Relaxed structures from a DFT study of Sc on Al's site in Al2O3 (R-3c)

They can include metastable forms, forms that only their symmetry keeps from distorting, and reference structures, such as a clean host or a free molecule. Many lattices were held, and may come from another functional.

A supercell with the defect (31 Al, 48 O and 1 Sc atoms, charge -1, net moment 1 μB), relaxed in r2SCAN:
80
Lattice="-4.7539 -8.2341 0 -9.5079 0 0 -4.7539 -2.7447 -8.6536" pbc="T T T"
Al -14.263 -8.235 -8.413
Al -9.505 -8.199 -8.431
Al -11.857 -4.137 -8.432
Al -7.163 -4.132 -8.431
O -13.4 -9.58 -7.56
O -8.451 -9.394 -7.601
O -15.858 -8.305 -7.56
O -11.152 -8.35 -7.569
O -13.528 -6.815 -7.56
O -8.769 -6.723 -7.582
O -10.948 -5.512 -7.582
O -6.208 -5.482 -7.57
O -13.417 -4.453 -7.6
O -8.808 -4.229 -7.581
O -11.165 -2.633 -7.571
O -6.652 -2.62 -7.6
Sc -4.756 -2.748 -6.893
Al -11.884 -6.869 -6.729
Al -7.125 -6.857 -6.729
Al -9.516 -2.741 -6.729
Al -9.509 -5.489 -6.257
Al -16.622 -9.578 -6.241
Al -11.92 -9.603 -6.239
Al -14.248 -5.52 -6.24
O -14.981 -9.713 -5.392
O -12.625 -8.118 -5.392
O -7.856 -8.105 -5.391
O -15.184 -6.874 -5.391
O -10.427 -6.855 -5.409
O -12.6 -5.615 -5.391
O -7.866 -5.603 -5.409
O -10.234 -4.011 -5.41
O -8.07 -2.75 -5.391
O -10.32 -9.655 -5.338
O -5.495 -4.113 -5.337
O -12.712 -2.704 -5.34
Al -9.519 -8.228 -4.563
Al -11.877 -4.111 -4.563
Al -7.131 -4.13 -4.563
Al -14.263 -8.234 -4.539
Al -4.756 -2.745 -4.172
Al -11.889 -6.857 -4.083
Al -7.133 -6.867 -4.083
Al -9.504 -2.744 -4.083
O -11.148 -5.372 -3.25
O -8.59 -4.128 -3.251
O -3.827 -4.106 -3.255
O -6.398 -2.867 -3.254
O -4.039 -1.259 -3.254
O -10.976 -8.213 -3.219
O -6.21 -8.234 -3.231
O -13.535 -6.973 -3.231
O -8.788 -6.966 -3.249
O -6.417 -5.398 -3.218
O -11.133 -2.856 -3.218
O -8.782 -1.259 -3.232
Al -9.509 -5.489 -2.401
Al -4.745 -5.48 -2.417
Al -7.128 -1.386 -2.417
Al -2.391 -1.368 -2.416
Al -14.262 -8.234 -1.864
Al -9.523 -8.235 -1.938
Al -11.879 -4.104 -1.939
Al -7.123 -4.129 -1.938
O -12.593 -8.348 -1.073
O -7.884 -8.348 -1.123
O -10.239 -6.747 -1.087
O -5.491 -6.735 -1.071
O -12.795 -5.467 -1.125
O -8.055 -5.494 -1.086
O -10.231 -4.23 -1.087
O -5.477 -4.224 -1.087
O -7.847 -2.655 -1.125
O -3.114 -2.633 -1.087
O -10.439 -1.388 -1.07
O -5.672 -1.38 -1.087
Al -7.164 -6.872 -0.239
Al -11.88 -6.828 -0.239
Al -9.481 -2.768 -0.239
Al -4.755 -2.745 -0.242

A supercell with the defect (63 Al, 96 O and 1 Sc atoms, charge -1, net moment 1 μB), relaxed in r2SCAN:
160
Lattice="9.5079 -5.4894 -4.3268 0 10.9788 -4.3268 9.5079 5.4894 4.3268" pbc="T T T"
Sc 9.508 5.489 -6.899
Al 9.519 2.717 -6.239
Al 7.101 6.865 -6.239
Al 11.903 6.886 -6.239
O 8.782 -1.471 -5.413
O 8.58 1.354 -5.407
O 11.174 2.618 -5.397
O 6.188 5.482 -5.397
O 13.552 6.754 -5.407
O 15.898 8.341 -5.413
O 6.39 8.36 -5.407
O 11.161 8.368 -5.397
O 3.843 9.597 -5.413
O 8.766 4.127 -5.335
O 11.058 5.529 -5.335
O 8.698 6.813 -5.335
Al 9.515 0.009 -4.567
Al 7.13 4.104 -4.557
Al 11.897 4.123 -4.557
Al 4.758 8.223 -4.567
Al 9.497 8.241 -4.557
Al 14.25 8.236 -4.567
Al 9.508 5.489 -4.163
Al 9.511 -2.706 -4.103
Al 7.129 1.368 -4.083
Al 11.889 1.377 -4.092
Al 4.756 5.483 -4.092
Al 14.266 5.49 -4.083
Al 2.409 9.584 -4.103
Al 7.128 9.609 -4.083
Al 11.878 9.607 -4.092
Al 16.603 9.59 -4.103
O 10.572 -3.901 -3.272
O 10.238 -1.226 -3.252
O 12.808 0.005 -3.251
O 3.108 5.373 -3.251
O 3.327 8.214 -3.252
O 0.843 9.263 -3.272
O 14.958 9.48 -3.252
O 12.607 11.09 -3.251
O 17.108 11.106 -3.272
O 7.859 -2.854 -3.245
O 5.482 -1.251 -3.247
O 8.049 0 -3.243
O 5.48 1.262 -3.245
O 10.235 1.276 -3.248
O 7.843 2.836 -3.215
O 12.618 2.856 -3.244
O 5.672 4.112 -3.244
O 10.437 4.125 -3.24
O 15.183 4.115 -3.245
O 7.862 5.367 -3.24
O 12.638 5.374 -3.215
O 17.358 5.373 -3.247
O 5.495 6.966 -3.248
O 10.225 6.976 -3.24
O 14.991 6.97 -3.243
O 12.793 8.226 -3.248
O 17.557 8.233 -3.245
O 8.042 8.258 -3.215
O 5.483 9.497 -3.243
O 10.232 9.5 -3.244
O 3.107 11.088 -3.245
O 7.86 11.091 -3.245
O 5.684 12.346 -3.247
Al 7.132 -1.373 -2.401
Al 11.888 -1.372 -2.411
Al 4.755 2.745 -2.405
Al 14.261 2.745 -2.405
Al 9.508 2.759 -2.409
Al 2.375 6.858 -2.411
Al 7.143 6.854 -2.409
Al 11.871 6.855 -2.409
Al 16.639 6.863 -2.401
Al 4.752 10.978 -2.401
Al 9.508 10.978 -2.405
Al 14.259 10.982 -2.411
Al 4.753 -0.001 -1.925
Al 9.508 0.009 -1.926
Al 14.252 0.003 -1.938
Al 2.384 4.124 -1.938
Al 7.138 4.117 -1.924
Al 11.881 4.123 -1.924
Al 16.639 4.117 -1.925
Al 4.762 8.229 -1.926
Al 9.504 8.227 -1.924
Al 14.253 8.23 -1.926
Al 11.887 12.341 -1.938
Al 7.13 12.352 -1.925
O 8.585 -1.358 -1.078
O 13.339 -1.362 -1.079
O 1.673 -0.11 -1.076
O 6.401 -0.106 -1.082
O 11.156 -0.101 -1.088
O 15.887 -0.111 -1.121
O 4.035 1.488 -1.086
O 8.782 1.486 -1.079
O 13.525 1.488 -1.096
O 18.274 1.504 -1.076
O 6.215 2.746 -1.078
O 10.962 2.75 -1.083
O 1.467 2.765 -1.121
O 15.71 2.75 -1.086
O 4.034 4.011 -1.096
O 8.781 4.008 -1.072
O 13.53 4.01 -1.078
O 1.658 5.597 -1.079
O 6.408 5.599 -1.083
O 11.154 5.6 -1.072
O 15.906 5.596 -1.082
O 3.842 6.857 -1.088
O 8.589 6.859 -1.072
O 13.337 6.862 -1.079
O 6.404 8.119 -1.079
O 11.153 8.119 -1.083
O 15.899 8.114 -1.078
O 4.039 9.712 -1.078
O 8.778 9.713 -1.078
O 13.525 9.712 -1.088
O 6.215 10.977 -1.082
O 10.964 10.969 -1.096
O 8.778 12.23 -1.086
O 13.525 12.234 -1.079
O 11.168 13.814 -1.121
O 8.575 15.074 -1.076
Al 2.393 1.409 -0.238
Al 7.136 1.371 -0.241
Al 11.882 1.376 -0.249
Al 16.599 1.368 -0.239
Al 4.758 5.49 -0.249
Al 9.508 5.489 -0.217
Al 14.26 5.495 -0.241
Al 7.126 9.602 -0.241
Al 11.883 9.602 -0.249
Al 9.531 13.691 -0.238
Al 9.507 2.747 0.24
Al 4.782 2.753 0.236
Al 14.24 2.765 0.236
Al 7.133 6.861 0.24
Al 11.883 6.86 0.24
Al 9.501 10.95 0.236
O 10.423 1.367 1.071
O 15.11 1.422 1.093
O 7.858 2.634 1.082
O 12.598 2.639 1.065
O 3.184 2.671 1.093
O 5.494 4.238 1.065
O 10.229 4.228 1.091
O 8.054 5.495 1.091
O 12.805 5.488 1.082
O 10.24 6.745 1.091
O 5.48 6.758 1.071
O 7.86 8.346 1.082
O 12.62 8.343 1.071
O 10.431 9.591 1.065
O 10.229 12.375 1.093
Al 7.131 4.125 1.919
Al 11.877 4.113 1.919
Al 9.515 8.23 1.919
Al 9.508 5.489 2.464

A supercell with the defect (31 Al, 48 O and 1 Sc atoms, charge -1, net moment 1 μB), relaxed in HSE06:
80
Lattice="-4.7509 -8.2288 0 -9.5018 0 0 -4.7509 -2.7429 -8.6486" pbc="T T T"
Al -14.254 -8.232 -8.407
Al -9.493 -8.199 -8.418
Al -11.852 -4.129 -8.427
Al -7.159 -4.133 -8.427
O -13.384 -9.577 -7.557
O -8.442 -9.406 -7.617
O -15.848 -8.301 -7.558
O -11.144 -8.343 -7.565
O -13.519 -6.816 -7.56
O -8.761 -6.718 -7.577
O -10.937 -5.508 -7.58
O -6.203 -5.478 -7.567
O -13.403 -4.459 -7.614
O -8.799 -4.226 -7.576
O -11.153 -2.632 -7.57
O -6.629 -2.618 -7.607
Sc -4.774 -2.763 -6.859
Al -11.878 -6.86 -6.731
Al -7.117 -6.853 -6.728
Al -9.51 -2.738 -6.73
Al -9.503 -5.484 -6.253
Al -16.621 -9.574 -6.249
Al -11.906 -9.591 -6.232
Al -14.239 -5.503 -6.245
O -14.977 -9.709 -5.395
O -12.616 -8.11 -5.391
O -7.853 -8.102 -5.393
O -15.174 -6.867 -5.394
O -10.422 -6.848 -5.406
O -12.592 -5.608 -5.392
O -7.86 -5.599 -5.406
O -10.231 -4.005 -5.408
O -8.061 -2.748 -5.393
O -10.315 -9.643 -5.318
O -5.487 -4.118 -5.31
O -12.727 -2.703 -5.34
Al -14.257 -8.228 -4.553
Al -9.513 -8.219 -4.561
Al -11.875 -4.105 -4.563
Al -7.127 -4.128 -4.558
Al -11.882 -6.851 -4.083
Al -7.128 -6.861 -4.084
Al -9.499 -2.742 -4.085
Al -4.763 -2.739 -4.149
O -11.142 -5.366 -3.252
O -8.585 -4.126 -3.254
O -10.972 -8.203 -3.213
O -6.205 -8.229 -3.234
O -13.528 -6.967 -3.235
O -8.782 -6.961 -3.25
O -6.413 -5.399 -3.208
O -3.823 -4.1 -3.248
O -6.397 -2.867 -3.246
O -11.127 -2.848 -3.218
O -8.777 -1.257 -3.239
O -4.037 -1.256 -3.247
Al -9.503 -5.485 -2.404
Al -4.738 -5.476 -2.413
Al -7.127 -1.385 -2.416
Al -2.389 -1.364 -2.415
Al -14.251 -8.229 -1.891
Al -9.518 -8.23 -1.936
Al -11.87 -4.1 -1.938
Al -7.118 -4.13 -1.936
O -12.595 -8.346 -1.078
O -7.877 -8.342 -1.122
O -10.233 -6.742 -1.087
O -5.477 -6.747 -1.06
O -12.785 -5.463 -1.129
O -8.05 -5.493 -1.088
O -10.223 -4.226 -1.09
O -5.472 -4.227 -1.084
O -7.84 -2.658 -1.135
O -3.108 -2.629 -1.086
O -10.422 -1.373 -1.062
O -5.669 -1.379 -1.086
Al -7.157 -6.866 -0.242
Al -11.875 -6.828 -0.247
Al -9.467 -2.769 -0.244
Al -4.753 -2.745 -0.242

A supercell with the defect (31 Al, 48 O and 1 Sc atoms, charge -1, net moment 1 μB), relaxed in PBEsol:
80
Lattice="-4.7727 -8.2666 0 -9.5455 0 0 -4.7727 -2.7555 -8.6721" pbc="T T T"
Al -14.319 -8.267 -8.43
Al -9.545 -8.232 -8.449
Al -11.904 -4.151 -8.45
Al -7.19 -4.15 -8.449
O -13.446 -9.62 -7.578
O -8.493 -9.442 -7.609
O -11.199 -8.384 -7.587
O -15.926 -8.344 -7.579
O -13.584 -6.835 -7.579
O -8.806 -6.75 -7.599
O -10.992 -5.531 -7.599
O -6.23 -5.506 -7.587
O -13.477 -4.459 -7.608
O -8.841 -4.248 -7.597
O -11.209 -2.64 -7.588
O -6.664 -2.632 -7.61
Sc -4.774 -2.759 -6.919
Al -11.932 -6.895 -6.747
Al -7.155 -6.885 -6.747
Al -9.552 -2.753 -6.747
Al -9.547 -5.51 -6.269
Al -16.685 -9.616 -6.25
Al -11.966 -9.639 -6.248
Al -14.306 -5.544 -6.248
O -15.038 -9.754 -5.404
O -10.348 -9.703 -5.366
O -12.674 -8.148 -5.404
O -7.885 -8.137 -5.403
O -15.246 -6.903 -5.403
O -10.471 -6.882 -5.422
O -12.649 -5.639 -5.403
O -7.896 -5.628 -5.422
O -5.515 -4.115 -5.365
O -10.273 -4.025 -5.423
O -8.103 -2.76 -5.403
O -12.774 -2.72 -5.368
Al -9.556 -8.261 -4.58
Al -11.924 -4.127 -4.58
Al -7.159 -4.145 -4.58
Al -14.319 -8.267 -4.546
Al -4.774 -2.755 -4.178
Al -11.936 -6.885 -4.088
Al -7.162 -6.894 -4.088
Al -9.541 -2.755 -4.089
O -8.823 -6.995 -3.256
O -11.194 -5.392 -3.257
O -8.621 -4.143 -3.258
O -3.843 -4.123 -3.266
O -6.423 -2.878 -3.265
O -4.055 -1.264 -3.265
O -6.232 -8.265 -3.236
O -11.013 -8.248 -3.233
O -13.588 -7.003 -3.237
O -6.443 -5.412 -3.232
O -11.183 -2.871 -3.232
O -8.819 -1.263 -3.237
Al -9.546 -5.511 -2.411
Al -4.766 -5.502 -2.428
Al -7.155 -1.389 -2.428
Al -2.399 -1.376 -2.427
Al -14.318 -8.267 -1.853
Al -9.559 -8.268 -1.94
Al -11.927 -4.122 -1.94
Al -7.153 -4.144 -1.94
O -12.632 -8.382 -1.08
O -7.911 -8.384 -1.121
O -10.277 -6.772 -1.09
O -5.518 -6.752 -1.078
O -12.85 -5.491 -1.123
O -8.089 -5.514 -1.089
O -10.272 -4.25 -1.09
O -5.499 -4.24 -1.092
O -7.878 -2.661 -1.124
O -3.127 -2.645 -1.092
O -10.486 -1.404 -1.078
O -5.694 -1.386 -1.092
Al -11.926 -6.857 -0.243
Al -7.191 -6.898 -0.242
Al -9.521 -2.78 -0.242
Al -4.774 -2.756 -0.248
